## MnSe, (001) slab, thickness ≈ 8 Å, Ni substituted for the outermost Mn
PBEsol results
electronic DOS in a window of about ±0.2 eV centered on the Fermi energy: 0.734 states/eV per atom
spin polarization P close to the Fermi level: 0.25 %
largest local magnetic moment (spin contribution): 3.572 μ_B

## (0 0 1) Ta3Ge2Si4 surface (C222), t_film = 13.3 Å
PBE results
remark: doubtful
electronic DOS in a window of about ±0.2 eV centered on the Fermi energy: 0.643 states/eV per atom

## WC-type VN (P-6m2), (11-20) surface, 9.5 Å film
LDA results
electronic DOS in a window of about ±0.2 eV centered on the Fermi energy: 0.519 states/eV per atom

## (1 1 0) MoGeSi surface (I4mm), t_film = 9.2 Å
PBEsol results
electronic DOS in a window of about ±0.2 eV centered on the Fermi energy: 0.548 states/eV per atom

## (1 0 0) MoWSi4 surface (C2/m), t_film = 15.7 Å
PBE results
electronic DOS in a window of about ±0.2 eV centered on the Fermi energy: 0.310 states/eV per atom

## (1 1 0) CoFeBeSi surface (F-43m), t_film = 7.5 Å
LDA results
remark: doubtful
electronic DOS in a window of about ±0.2 eV centered on the Fermi energy: 0.889 states/eV per atom

## (0 1 0) WHfO4 surface (Cmmm), t_film = 10.4 Å
LDA results
electronic DOS in a window of about ±0.2 eV centered on the Fermi energy: 0.662 states/eV per atom

## Ti2ZrN3 (Immm)
PBE results
electronic DOS in a window of about ±0.2 eV centered on the Fermi energy: 0.428 states/eV per atom

## AgAl3 (Pm-3m)
revPBE results
electronic DOS in a window of about ±0.2 eV centered on the Fermi energy: 0.341 states/eV per atom
average band velocity magnitude at E_F: 12.93 10⁵ m/s

## α-MnTe (P63/mmc)
LDA results
remark: not the ground state
electronic DOS in a window of about ±0.2 eV centered on the Fermi energy: 0.817 states/eV per atom
average band velocity magnitude at E_F: 3.742 10⁵ m/s
spin polarization P close to the Fermi level: -18.95 %
largest local magnetic moment (spin contribution): 3.971 μ_B
measured: ordered moment = 5 μB (NiAs type, for Mn)

## (1 1 0) CdHf surface (P4/nmm), t_film = 4.3 Å
PBEsol results
electronic DOS in a window of about ±0.2 eV centered on the Fermi energy: 0.952 states/eV per atom

## (1 1 1) Sn surface (Fm-3m), t_film = 16.4 Å
LDA results
electronic DOS in a window of about ±0.2 eV centered on the Fermi energy: 0.550 states/eV per atom

## B2 PdAl (Pm-3m), (110) surface, 10.9 Å film
r2SCAN results
electronic DOS in a window of about ±0.2 eV centered on the Fermi energy: 0.345 states/eV per atom

## (1 1 0) B2 AlRu surface, t_film = 8.4 Å
revPBE results
electronic DOS in a window of about ±0.2 eV centered on the Fermi energy: 0.840 states/eV per atom

## α-MoSi2 (I4/mmm), (001) surface, 11.7 Å film
LDA results
electronic DOS in a window of about ±0.2 eV centered on the Fermi energy: 0.347 states/eV per atom

## (1 1 1) α-Cr surface, t_film = 4.9 Å
AM05 results
electronic DOS in a window of about ±0.2 eV centered on the Fermi energy: 1.282 states/eV per atom

## TiPdSi2 (P21/m), (010) surface, 3.5 Å film
PW91 results
electronic DOS in a window of about ±0.2 eV centered on the Fermi energy: 0.763 states/eV per atom

## (11-20) Si2CGe surface (R3m), t_film = 6.8 Å
PBE+D3(BJ) results
electronic DOS in a window of about ±0.2 eV centered on the Fermi energy: 0.188 states/eV per atom

## PdCo (R-3m)
PBE results
electronic DOS in a window of about ±0.2 eV centered on the Fermi energy: 1.105 states/eV per atom
average band velocity magnitude at E_F: 3.497 10⁵ m/s
spin polarization P close to the Fermi level: -75.62 %
largest local magnetic moment (spin contribution): 1.898 μ_B
measured: PdCo (alloy, Fm-3m): ordered moment = 2 μB (for Co, neutron diffuse scattering)

## (1 0 0) Bi2MnCa surface (P4/nmm), t_film = 6.8 Å
r2SCAN results
remark: not the ground state
electronic DOS in a window of about ±0.2 eV centered on the Fermi energy: 0.598 states/eV per atom
spin polarization P close to the Fermi level: 38.17 %
largest local magnetic moment (spin contribution): 3.550 μ_B

## SnCuO2 (P4mm), two-dimensional crystal, thickness of 4 layers
r2SCAN+D3(BJ) results
remark: doubtful
electronic DOS in a window of about ±0.2 eV centered on the Fermi energy: 0.326 states/eV per atom

## NiSi (Pmmn)
RPBE results
electronic DOS in a window of about ±0.2 eV centered on the Fermi energy: 0.302 states/eV per atom
average band velocity magnitude at E_F: 5.610 10⁵ m/s

## (0 1 0) MoW2Nb surface (Cmm2), t_film = 9.0 Å
PBE results
electronic DOS in a window of about ±0.2 eV centered on the Fermi energy: 0.778 states/eV per atom

## AuCu3 (R-3m), (11-20) surface, 4.0 Å film
PBEsol results
remark: doubtful: the k-mesh, or the interpolation on it, may be too coarse
electronic DOS in a window of about ±0.2 eV centered on the Fermi energy: 0.303 states/eV per atom

## (0 1 0) MoWNb2 surface (Cmmm), t_film = 6.8 Å
PBEsol results
electronic DOS in a window of about ±0.2 eV centered on the Fermi energy: 1.071 states/eV per atom

## (1 1 0) bcc Mo surface, t_film = 8.9 Å
r2SCAN results
electronic DOS in a window of about ±0.2 eV centered on the Fermi energy: 0.878 states/eV per atom

## (1 0 1) Ni2SrAs2 surface (I4/mmm), t_film = 7.7 Å
PBE results
electronic DOS in a window of about ±0.2 eV centered on the Fermi energy: 0.552 states/eV per atom

## LiAg3 (I4/mmm)
PBE+D4 results
electronic DOS in a window of about ±0.2 eV centered on the Fermi energy: 0.278 states/eV per atom
average band velocity magnitude at E_F: 11.12 10⁵ m/s

## (1 1 0) Ni surface (Fm-3m), t_film = 3.7 Å
PBEsol results
electronic DOS in a window of about ±0.2 eV centered on the Fermi energy: 1.855 states/eV per atom
spin polarization P close to the Fermi level: -82.12 %
largest local magnetic moment (spin contribution): 0.792 μ_B

## Zr2SSe2Te (Pm), sheet, 2 layers
PBE+D3(BJ) results
remark: doubtful
electronic DOS in a window of about ±0.2 eV centered on the Fermi energy: 0.127 states/eV per atom

## hcp Ag
PBEsol results
electronic DOS in a window of about ±0.2 eV centered on the Fermi energy: 0.296 states/eV per atom

## NbTaO2S2 (Cm), two-dimensional crystal, thickness of 2 layers
PBE+D3(BJ) results
electronic DOS in a window of about ±0.2 eV centered on the Fermi energy: 0.404 states/eV per atom